{"compound": "NiAs-type PtSn", "space_group": "P63/mmc", "method": "DFT-LDA", "lowest zone-centre optic mode frequency (negative when imaginary) [cm-1]": 79.18}
{"compound": "face-centered cubic platinum", "experimental value": "volume 15.09 Å³/atom (diffraction)", "method": "r2SCAN meta-GGA", "atomic volume [Å^3/atom]": 15.3}
{"compound": "delafossite CuGaO2", "space_group": "R-3m", "system": "at 5 GPa", "experimental value": "CuGaO2 (rhombohedral delafossite, R-3m) at ambient pressure: highest zone-centre phonon 729 cm⁻¹ (Raman spectroscopy)", "method": "vdW-DF-cx", "remark": "without LO-TO splitting", "highest-frequency Γ mode without LO–TO splitting [cm-1]": 718}
{"compound": "delafossite YCuO2", "space_group": "R-3m", "method": "DFT (PBEsol)", "remark": "without LO-TO splitting", "highest-frequency Γ mode without LO–TO splitting [cm-1]": 678}
{"compound": "B1 hafnium carbide", "system": "+3% uniaxial strain along [001]", "method": "DFT (PBEsol)", "remark": "without LO-TO splitting", "highest-frequency Γ mode without LO–TO splitting [cm-1]": 465}
{"compound": "zinc-blende InP", "space_group": "F-43m", "system": "+1.5% uniaxial strain along [001]", "experimental value": "unstrained InP (F-43m): band gap 1.29 eV (298 K)", "method": "GW (G₀W₀@LDA)", "computed band gap [eV]": 1.20}
{"compound": "cubic perovskite lithium barium fluoride", "system": "+2% uniaxial strain along [001]", "method": "DFT (PBEsol)", "lowest zone-centre optic mode frequency (negative when imaginary) [cm-1]": 114.5, "κ_l,avg (300 K) [W/(m·K)]": 2.419, "300 K lattice thermal conductivity (LTC) transverse to the c axis [W/(m·K)]": 2.466, "phonon thermal conductivity along the c-axis at room temperature [W/(m·K)]": 2.325, "mean phonon thermal conductivity κ_ph at room temperature, excluding phonon-isotope scattering [W/(m·K)]": 2.429}
{"compound": "kotulskite (palladium monotelluride)", "space_group": "P63/mmc", "system": "+1.5% biaxial strain in the (0001) plane, other dimensions held", "method": "DFT (PBEsol)", "(ρλ)_ab [10⁻¹⁶ Ω m²]": 11.68, "out-of-plane (c-axis) ρλ product [10⁻¹⁶ Ω m²]": 6.865, "E_strain [meV atom⁻¹]": 7.472, "half-trace of the in-plane stress tensor (compression negative) [GPa]": 3.676}